DFT results

Calculations on PbTiN2 in R-3m (at 15 GPa) with DFT (PBE) yield a cell volume per atom of 12.4 Å3/atom. With PET-MAD-S 1.6+D3(BJ) (machine-learned potential), we obtain for HfSnI8 in P2 a lowest optical-branch frequency at the BZ center (negative for an imaginary mode) of 30.07 cm^-1. With MEAM (force field), we obtain for MnCoNi<sub>2</sub> in No. 160 a cell volume per atom of 11.3 Å3/atom. With DFT (PBE), we obtain for Ca<sub>3</sub>SiO in No. 74 a cell volume per atom of 21.1 Å3/atom. Experimentally, Ca3SiO (Pnma) has a volume of 20.98 Å³/atom (diffraction). With DFT (PBE), we obtain for ZnLa<sub>2</sub>P<sub>2</sub>Te in No. 187 a theoretical bandgap energy of 1.23 eV. With DFT (PBEsol), we obtain for Pt4Bi7Sb in R3 (+0.8% biaxial strain in the (0001) plane) an a of 9.468 angstrom, a c of 11.64 angstrom, a theoretical density of 13.04 g/cm^3, an average nearest-neighbour interatomic distance of 2.751 angstrom, a shortest Sb–X distance (X in the first shell) of 2.697 angstrom and a distance from antimony to the furthest atom in its first coordination sphere of 2.977 angstrom. With PBEsol+D3(BJ)-ATM, we obtain for TiReS4 in P-6m2 a ΔH<sub>f</sub> of -0.92 eV per atom. With DFT (PBE), we obtain for Ir<sub>2</sub>ZnGa<sub>2</sub> in No. 139 a DOS within ~0.2 eV of E<sub>F</sub> of 0.500 states/eV per atom. With CHGNet 0.3.0 (machine-learned potential), we obtain for LuIn<sub>3</sub> in No. 221 (biaxial ε<sub>∥</sub> = -2.4%, (001) plane) a strain-induced change in total energy of 1.840 meV per atom and a mean in-plane stress σ<sub>∥</sub> (positive = tensile) of -0.610 GPa. With RPBE, we obtain for NiFe in No. 166 a magnetization M of 1.61 μ_B/atom. When Fe0.5Ni0.5 (alloy, Fm-3m) is measured, the saturation moment per atom is 1.56 μB (single crystal, 300 K, disordered, volume magnetization). Calculations on RbNa<sub>7</sub>Co<sub>2</sub>O<sub>6</sub> in No. 12 with PBE+U yield a cell volume per atom of 16.3 Å3/atom. As measured, RbNa7Co2O6 (C2/m) has a volume of 15.90 Å³/atom (diffraction). With PBEsol+D3(BJ), we obtain for CuGaSeTe in I4mm a DOS within ~0.2 eV of E<sub>F</sub> of 0.446 states/eV per atom and an average band velocity magnitude at E<sub>F</sub> of 6.792 10⁵ m/s.